Formula; Space group; Case; Theory; Result; observed
6R-TaSe2; -; -; r2SCAN+D3(BJ); "lattice parameter along the a axis 3.465 Å; unit-cell edge length c 37.88 Å"; a = 3.46, c = 37.9 Å (6R, phase reported at Ta excess x 0.03-0.25)
orthorhombic MoIr2; Pnma, no. 62; Ag substituting for Ir (site 2 of 2), 1-in-16 replacement; r2SCAN; "lattice parameter along the a axis 4.782 Å; cell length b 4.401 Å; unit-cell edge length c 8.335 Å; average of the 12 shortest interatomic distances from the doping site 2.772 Å; volume change per atom 0.618 %"; -
orthorhombic Ni4Cu3Al7; Amm2, no. 38; -; r2SCAN; "lattice parameter along the a axis 2.907 Å; cell length b 4.092 Å; unit-cell edge length c 28.69 Å"; -
hcp Co; P63/mmc; Ge substituting for Co, 4.17% Ge; PBEsol; "lattice parameter along the a axis 2.461 Å; unit-cell edge length c 3.985 Å; average of the 12 shortest interatomic distances from the doping site 2.485 Å; volume change per atom 0.834 %"; -
Ag7Al; Fm-3m; Tl substituting for Al, 1 in 4; r2SCAN; "lattice parameter along the a axis 8.210 Å; average of the 12 shortest interatomic distances from the doping site 2.987 Å; volume change per atom 1.726 %"; -
tetragonal Sr2PtPd3Ga4; P-4m2, no. 115; -; r2SCAN; "lattice parameter along the a axis 4.425 Å; unit-cell edge length c 10.16 Å"; -
tetragonal BSi2P; I-42d, no. 122; Al substituting for B, 1-in-10 replacement; r2SCAN; "lattice parameter along the a axis 5.014 Å; unit-cell edge length c 9.990 Å; average of the 4 shortest interatomic distances from the doping site 2.348 Å; volume change per atom 3.267 %"; -
RbO2; C2/c; -; r2SCAN; "lattice parameter along the a axis 6.945 Å; cell length b 4.515 Å; unit-cell edge length c 7.485 Å; density 3.449 g/cm3; mean nearest-neighbour (NN) spacing 1.808 Å; conventional-cell β 105.4 °"; RbO2 (I4/mmm): density = 3.05 g/cm³
hexagonal YbAgBi; P63mc, no. 186; -; r2SCAN; "lattice parameter along the a axis 4.842 Å; unit-cell edge length c 7.701 Å; density 10.41 g/cm3; mean nearest-neighbour (NN) spacing 2.973 Å; shortest interatomic distance 2.898 Å"; a = 4.806, c = 7.776 Å (powder XRD)
monoclinic Sr2SnF8; C2/m, no. 12; Nb substituting for Sn, 1-in-4 replacement; HSE06; "lattice parameter along the a axis 10.21 Å; cell length b 7.707 Å; unit-cell edge length c 4.751 Å; average of the 6 shortest interatomic distances from the doping site 1.983 Å; volume change per atom 0.076 %"; -
MoIr3; P63/mmc; -; r2SCAN; "lattice parameter along the a axis 5.503 Å; unit-cell edge length c 4.387 Å; density 19.41 g/cm3; mean nearest-neighbour (NN) spacing 2.707 Å; shortest interatomic distance 2.707 Å"; a = 5.487, c = 4.385 Å (diffraction)
tetragonal Co4Pt5Ni; P4/mmm, no. 123; -; r2SCAN; "lattice parameter along the a axis 2.683 Å; unit-cell edge length c 18.46 Å; density 15.87 g/cm3; mean nearest-neighbour (NN) spacing 2.643 Å; shortest interatomic distance 2.630 Å"; -
tetragonal MgInGaTe4; I-4, no. 82; -; HSE06; "lattice parameter along the a axis 6.222 Å; unit-cell edge length c 12.32 Å"; -
Sr3RhIn3Sn2; P31m; -; r2SCAN; "lattice parameter along the a axis 7.776 Å; unit-cell edge length c 4.752 Å"; -
PdZn8; I4/mmm; -; r2SCAN; "lattice parameter along the a axis 8.159 Å; unit-cell edge length c 3.757 Å"; -
D019 MoCo3; P63/mmc, no. 194; Ga substituting for Co, 1-in-18 replacement; PBEsol; "lattice parameter along the a axis 5.064 Å; unit-cell edge length c 4.053 Å; average of the 12 shortest interatomic distances from the doping site 2.547 Å; volume change per atom 1.325 %"; -